DFT results

We ran hybrid DFT (HSE06) on LaO₁₉Ta₇ (space group P6̄c2) and found that its calculated least direct gap is 4.75 eV, its calculated band gap with spin-orbit coupling is 4.60 eV, its density is 8.44 g/cm³ and its energy above competing phases is -12 meV/atom. When Ge₄SeTe₃ (space group P2/c) is calculated with hybrid DFT (HSE06), the calculated least direct gap is 0.67 eV and the calculated band gap with spin-orbit coupling is 0.55 eV. We ran hybrid DFT (HSE06) on wadeite-type K₂O₉Si₃Ti and found that its calculated least direct gap is 5.18 eV. We ran hybrid DFT (HSE06) on As₂Ga₄GeS (space group I4̄2m) and found that its calculated least direct gap is 1.54 eV and its calculated band gap with spin-orbit coupling is 1.48 eV. When Ba₂CsO₁₀Ta₃ (space group P4/mmm) is calculated with hybrid DFT (HSE06), the calculated least direct gap is 3.81 eV. We ran hybrid DFT (HSE06) on Hg₄MgTe₅ (space group I4̄) and found that its calculated least direct gap is 0.58 eV, its calculated band gap with spin-orbit coupling is 0.29 eV, its density is 6.95 g/cm³ and its energy above competing phases is 7 meV/atom. When Cd₄Se₆Si (space group Cc) is calculated with r²SCAN+rVV10, the calculated least direct gap is 1.31 eV. Experiment gives Cd4Se6Si (Cc) a band gap of 1.95 eV (monoclinic). When PbSnTe₂ (space group P4/mmm) is calculated with hybrid DFT (HSE06), the calculated least direct gap is 0.28 eV and the calculated band gap with spin-orbit coupling is 0.00 eV. We ran hybrid DFT (HSE06) on Lu₃O₇Sb (space group Cmcm) and found that its calculated least direct gap is 5.01 eV, its calculated band gap with spin-orbit coupling is 4.71 eV, its density is 9.05 g/cm³ and its energy above competing phases is -28 meV/atom. When AlCuGeSe₄ (space group I4̄) is calculated with hybrid DFT (HSE06), the calculated least direct gap is 2.20 eV, the calculated band gap with spin-orbit coupling is 2.09 eV, the density is 4.81 g/cm³ and the energy above competing phases is 13 meV/atom. In experiments on AlCuGeSe4 (tetragonal), the band gap is 2.25 eV and the density is 4.76 g/cm³ (calculated from lattice parameters, X-ray). When O₈Sb₃Ta (space group Pc) is calculated with hybrid DFT (HSE06), the calculated least direct gap is 3.84 eV and the calculated band gap with spin-orbit coupling is 3.48 eV. We ran hybrid DFT (HSE06) on In₆O₁₂Te (space group R3̄) and found that its calculated least direct gap is 2.87 eV and its calculated band gap with spin-orbit coupling is 2.87 eV. We ran hybrid DFT (HSE06) on Tl3YS3 (space group P21/m) and found that its calculated least direct gap is 2.27 eV. When OZn (space group F4̄3m) is calculated with DFT (r2SCAN), the calculated least direct gap is 1.10 eV. Measurements on it find a band gap of 3.27 eV (zinc blende). When Ba₂HfO₆Ti (space group Fm3̄m) is calculated with hybrid DFT (HSE06), the calculated least direct gap is 4.03 eV, the density is 7.34 g/cm³ and the energy above competing phases is 5 meV/atom. When O₄Y₂ (space group C2/m) is calculated with hybrid DFT (HSE06), the calculated least direct gap is 5.87 eV, the density is 5.22 g/cm³ and the energy above competing phases is 27 meV/atom. We ran hybrid DFT (HSE06) on BaCa₂MgO₈Si₂ (space group P3̄) and found that its calculated least direct gap is 7.05 eV, its density is 4.07 g/cm³ and its energy above competing phases is 12 meV/atom. When Ag₂GeS₂Se (space group Cmc2₁) is calculated with hybrid DFT (HSE06), the calculated least direct gap is 1.46 eV. When As₅Ca₂Rb (space group Cmc2₁) is calculated with hybrid DFT (HSE06), the calculated least direct gap is 1.19 eV and the calculated band gap with spin-orbit coupling is 1.09 eV. We ran r²SCANh on Li₂Nb₄O₁₁ (space group C2/c) and found that its calculated least direct gap is 4.21 eV, its calculated band gap with spin-orbit coupling is 3.94 eV, its density is 4.58 g/cm³ and its energy above competing phases is 47 meV/atom. When NdP₃O₉·3H₂O (space group P6̄) is calculated with hybrid DFT (HSE06) (remark: 4f levels left out), the calculated least direct gap is 7.67 eV and the calculated band gap with spin-orbit coupling is 7.37 eV. When In3(PO4)2 (space group I-43d) is calculated with hybrid DFT (HSE06), the calculated least direct gap is 4.56 eV, the calculated band gap with spin-orbit coupling is 4.55 eV, the density is 5.04 g/cm³ and the energy above competing phases is -3 meV/atom. Experiment gives In3(PO4)2 (cubic) a density of 5.12 g/cm³ (calculated from X-ray cell). We ran hybrid DFT (HSE06) on SrCa3O4 (space group R-3m) and found that its calculated least direct gap is 5.38 eV, its calculated band gap with spin-orbit coupling is 5.03 eV, its density is 3.86 g/cm³ and its energy above competing phases is 20 meV/atom. When chalcopyrite ZnGeAs2 (space group I-42d) is calculated with HSE06+D3, the calculated least direct gap is 1.27 eV, the calculated band gap with spin-orbit coupling is 1.18 eV, the density is 5.47 g/cm³ and the energy above competing phases is -61 meV/atom. In experiments on it, the band gap is 1.15 eV, the band gap is 1.15 eV (chalcopyrite, at Γ) and the density is 5.26 g/cm³ (298 K, pycnometry). When Te₂TlY (space group R3̄m) is calculated with hybrid DFT (HSE06), the calculated least direct gap is 1.92 eV and the calculated band gap with spin-orbit coupling is 0.90 eV. When GaO₃Ta (space group R3̄) is calculated with hybrid DFT (HSE06), the calculated least direct gap is 2.71 eV. We ran hybrid DFT (HSE06) on In₂O₅Sn (space group Pnnm) and found that its calculated least direct gap is 2.89 eV and its calculated band gap with spin-orbit coupling is 2.62 eV. When Zn3MoN4 (space group Pmn21) is calculated with hybrid DFT (HSE06), the calculated least direct gap is 3.56 eV and the calculated band gap with spin-orbit coupling is 3.28 eV. We ran hybrid DFT (HSE06) on La₂Mo₃O₁₂ (space group C2/c) and found that its calculated least direct gap is 5.10 eV. Experiment gives La2Mo3O12 (C2/c) a band gap of 3.6 eV (crystalline La2Mo3O12 with isolated MoO4 tetrahedra, powder, diffuse reflectance). When CsGeS₄Y (space group P2₁) is calculated with hybrid DFT (HSE06), the calculated least direct gap is 3.62 eV and the calculated band gap with spin-orbit coupling is 3.57 eV. We ran hybrid DFT (HSE06) on AuI (space group P4₂/ncm) and found that its calculated least direct gap is 2.72 eV. We ran HSE06+D3 on Br₂CsF (space group P4/mmm) and found that its calculated least direct gap is 3.34 eV, its calculated band gap with spin-orbit coupling is 3.15 eV, its density is 4.03 g/cm³ and its energy above competing phases is 13 meV/atom.